{"compound": "Li5FBr4", "space_group": "I4/mmm", "method": "PBEsol", "V/N [Å^3/atom]": 19.1}
{"compound": "SrZrZn4Sb4", "space_group": "P2/m, monoclinic", "method": "PBEsol", "longest Sb–X distance (X = first-shell neighbor) [Å]": 3.161}
{"compound": "SnGe6C", "space_group": "P3m1, trigonal", "method": "r2SCAN", "V/N [Å^3/atom]": 21.1}
{"compound": "Pd5NiTe6", "space_group": "P-3m1, trigonal", "system": "-2.25% [0001] uniaxial strain", "method": "WC", "electronic density of states near the Fermi level (within about 0.4 eV) [states/eV per atom]": 0.586}
{"compound": "Sr3Ni2O5", "space_group": "Immm, orthorhombic", "system": "(100) plane strained biaxially by +2.4%, remaining dimensions unchanged", "method": "PBE+U", "magnetization M [μB/atom]": 0.14}
{"compound": "Zn3V2O8", "space_group": "Cmce, orthorhombic", "system": "biaxially strained by +1.6% in the (100) plane", "method": "PBE", "remark": "doubtful", "harmonic average of the effective mass of holes over crystal directions [m_0]": 1.553}
{"compound": "Sb2O5", "space_group": "P21/c, monoclinic", "system": "biaxially strained by -1.6% in the (100) plane", "method": "PBEsol", "V/N [Å^3/atom]": 11.3, "measured": "unstrained Sb2O5 (C2/c): volume = 11.37 Å³/atom (diffraction)"}
{"compound": "Ti3Nb2C2N3", "space_group": "R3m, rhombohedral", "method": "MACE-MPA-0 (machine-learned potential)", "wavenumber of the lowest-lying optical phonon at the Brillouin zone centre (negative if imaginary) [1/cm]": 77.37}
{"compound": "O3-type NaVS2", "system": "fixed NaCrS2 cell", "method": "PBE", "magnetization M [μB/atom]": 0.50}
{"compound": "ordered WSe1.5Te0.5", "space_group": "P3m1, trigonal", "system": "biaxially strained by +1% in the (0001) plane", "method": "PBE+D3(BJ)", "perpendicular strain ε⊥ along the (0001) normal [%]": -0.399}
{"compound": "In2SbBi", "space_group": "P4mm, tetragonal", "system": "biaxially strained by +1.2% in the (110) plane", "method": "PBE+D3(BJ)", "length of lattice vector a [Å]": 4.890, "c [Å]": 4.838, "D_calc [g/cc]": 8.046, "mean nearest-neighbour distance [Å]": 3.081, "minimum first-shell coordination distance d_min of In [Å]": 3.068, "longest In–X distance (X = first-shell neighbor) [Å]": 3.859}
{"compound": "TaP", "space_group": "P-6m2, hexagonal", "system": "biaxially strained by -2.25% in the (11-20) plane", "method": "PBE", "V/N [Å^3/atom]": 15.5}